Computed values

Compound  Space group  System  Functional  Remark  Highest Γ-point phonon frequency [1/cm]  experiment
Al4PAs2Sb  Pmm2  -  DFT-PBE  without LO-TO splitting  403  -
Al6GaP7  R3m  -  MACE-MPA-0 (machine-learned potential)  without LO-TO splitting  449  -
ThRh3  Pm-3m  -  SevenNet-0 (machine-learned potential)  without LO-TO splitting  165  -
Ga2GeTe4  R-3m  -  PET-MAD-S 1.6 (machine-learned potential)  without LO-TO splitting  161  -
AlCuO6Ti2  R3  -  rigid-ion Morse (force field)  without LO-TO splitting  850  -
InN4SbSr2  C2/m  -  PET-MAD-S 1.6+D3(BJ) (machine-learned potential)  without LO-TO splitting  574  -
CuAu-I ordered In0.5Ga0.5As  -  +3% uniaxial strain along [110], other dimensions held  DFT-PBEsol  without LO-TO splitting  228  -
zinc-blende SiGe  F-43m  -  DFT-PBE  without LO-TO splitting  398  Si0.5Ge0.5 (diamond-type random alloy, Fd-3m): highest zone-centre phonon 490 cm⁻¹ (film, 300 K, Raman scattering)